Simulation summary

formula, symmetry, case, theory, remark, result, experimental value
Ru2LaGe, Cmcm, -, PET-MAD-S 1.6 (machine-learned potential), -, compression modulus 119 GPa, -
Tl2Te5, C2/m, -, PET-MAD-S 1.6 (machine-learned potential), -, lowest Γ-point phonon frequency excluding acoustic modes (imaginary reported as negative) 22.48 cm⁻¹, -
Fe2Ba2AgN3, Cc, -, LDA, doubtful: it includes the strain energy of another functional's geometry, E_f -0.71 eV/atom, -
Y5HfN6, C2/m, at 5 GPa, HSE06, -, volume 13.5 Å^3/atom, -
Sr2Ca2Sb2Se, I4/mmm, -, MACE-MPA-0 (machine-learned potential), -, E_f -1.24 eV/atom, -
Sn3Br4I2, P-3m1, "(0001) biaxial strain, ε = -1%", r²SCAN+rVV10, -, mh* (harmonic average over directions) 1.337 mₑ; E_strained − E_unstrained 0.710 meV per atom; mean in-plane stress (negative in compression) -0.300 GPa, -
SnCs2Cl2At2, I4/mmm, pressure: 2 GPa, HSE06, -, computed minimum direct band gap 1.802 eV; mh* (harmonic average over directions) 0.240 mₑ, -
GaTlSTe, P3m1, "(0001) biaxial strain, ε = +2%", rev-vdW-DF2, -, N(E) within ~0.2 eV of EF 0.119 states/eV per atom; E_strained − E_unstrained 3.877 meV per atom; mean in-plane stress (negative in compression) 1.096 GPa, -
Al7NP3As3, R3m, -, r²SCAN, -, E_f -0.63 eV/atom, -
SiO2, P21, shear strain of +1.5% between the [100] and [010] directions, r²SCAN, -, computed minimum direct band gap 6.321 eV, "unstrained SiO2 (P42/mnm): optical gap 8.75 eV (single crystal, 290 K, optical absorption threshold)"
CrFBr2, Immm, -, rev-vdW-DF2, -, ρ_calc 4.458 g/cc; avg. NN distance rNN 2.216 angstrom; unit cell dimension a 3.579 angstrom; lattice parameter b 3.868 angstrom; cell parameter along the c axis 12.42 angstrom; mean Br-site bond distance (CN = 2) 2.499 angstrom, -
NiB2O4, C2/c, AFM ↑↓↑↓, WC, -, net magnetization 0.00 μB/atom, -
Ni2PtFeMn2, P3m1, -, SCAN, -, N(E) within ~0.2 eV of EF 0.612 states/eV per atom; spin polarization near the Fermi level -52.48 %; maximum site-projected spin moment 3.811 Bohr magnetons, -
Co6TaHf2Sc3, Cmmm, -, HSE06, -, computed band gap 0.00 eV, -
TaKO3, Cmmm, -, PBEsol, -, volume 13.3 Å^3/atom, "TaKO3 (Pm-3m): volume 12.69 Å³/atom (298 K, diffraction)"
HfSe3, Cmcm, -, HSE03, -, computed band gap 0.72 eV, HfSe3 (P21/m): band gap 1.02 eV
ZnCN2, R-3m, -, WC, -, computed minimum direct band gap 3.514 eV, -
MnAl12, Im-3, at 20 GPa, HSEsol, -, computed band gap 0.00 eV, -
Re2Ti2S3Te5, P3m1, -, HSE12s+SOC, -, computed band gap 0.00 eV, -
InAuNi, Imma, -0.8% [010] uniaxial strain, PBEsol, -, volume 17.9 Å^3/atom, -
ZnHg3Cd2S6, P3m1, -, PBEsol, -, unit cell dimension a 4.082 angstrom; cell parameter along the c axis 20.13 angstrom; ρ_calc 6.197 g/cc; avg. NN distance rNN 2.483 angstrom, -
MgHg3S4, P-43m, -, r²SCAN, -, compression modulus 59 GPa, -
Ir3Fe, P63/mmc, -, PBEsol, not the ground state, spin polarization near the Fermi level 43.99 %; maximum site-projected spin moment 2.318 Bohr magnetons, -
CuScSe2, P3m1, -, PBEsol, -, average electron effective mass 0.64 mₑ, -
Sn2Cd2SiO8, C2/m, -, PBEsol, -, E_f -1.63 eV/atom, -
HfSc2MgO6, R-3, -, PBEsol, -, lowest Γ-point phonon frequency excluding acoustic modes (imaginary reported as negative) 134.6 cm⁻¹; average electronic part of the relative permittivity 4.145; direction-averaged n(0) 2.036; ne − no -0.349, -
GaTlSSe, P3m1, +1.5% [1-100] uniaxial strain, PET-OMat-S+D3(BJ) (machine-learned potential), -, "E_strained − E_unstrained 0.988 meV per atom; σ (uniaxial, tension positive) 0.834 GPa", -
AlPt6, R-3, -, PET-OMat-S (machine-learned potential), -, lowest Γ-point phonon frequency excluding acoustic modes (imaginary reported as negative) -64.90 cm⁻¹, -
BiAgSiSe4, I-4, -, WC, -, volume 26.4 Å^3/atom, -
Ru3Ge, Pm-3m, -, MS2, doubtful, volume 13.8 Å^3/atom, -
Sc2LaSi4, Immm, -, r²SCAN, -, unit cell dimension a 3.833 angstrom; lattice parameter b 4.224 angstrom; cell parameter along the c axis 16.99 angstrom; ρ_calc 4.119 g/cc; avg. NN distance rNN 2.593 angstrom; minimum first-shell distance around Sc 2.729 angstrom, -
Co5CrTi6, Cmmm, -, r²SCAN, -, volume 13.3 Å^3/atom, -